ordered Mg0.25Cd0.75 in I4/mmm, #139, at the lattice parameters of MgAg3 by r2SCAN → phonon-limited basal-plane resistivity at 300 K 3.465 μΩ-cm, phonon contribution to the c-axis resistivity at 300 K 3.667 μΩ-cm, electron-phonon coupling constant λ 0.240, average distance an electron travels between collisions at 300 K 26.65 nm; vs expt.: unstrained Mg0.25Cd0.75 (ordered hcp, P63/mmc): electron–phonon coupling constant 0.33 (approximate, from point-contact EPI function, point-contact spectroscopy)
Ca4Pd in Pm-3m, #221 by HSE06 → B0 25 GPa
YCuS2 in P3m1, #156 by DD-RSH-CAM → calculated minimum direct band gap 3.667 eV
ordered MgS0.2Te0.8 in Imm2, #44 by r2SCAN → hole effective mass (harmonic mean over directions) 0.621 m₀
Al3InS4Se2 in Cm, #8 by LDA → calculated energy band gap 2.0 eV
CaRh2GaSi in I4mm, #107, at p = 15 GPa by PBEsol (remark: without LO-TO splitting) → highest Γ-point phonon frequency 436 1/cm
ordered Mg0.4Cd0.6S in Cm, #8 by r2SCAN → static εr 8
gadolinium fluorosulfide in P4/nmm, #129 by B3LYP → calculated energy band gap 2.4 eV; vs expt.: band gap 2.53 eV (optical absorption edge)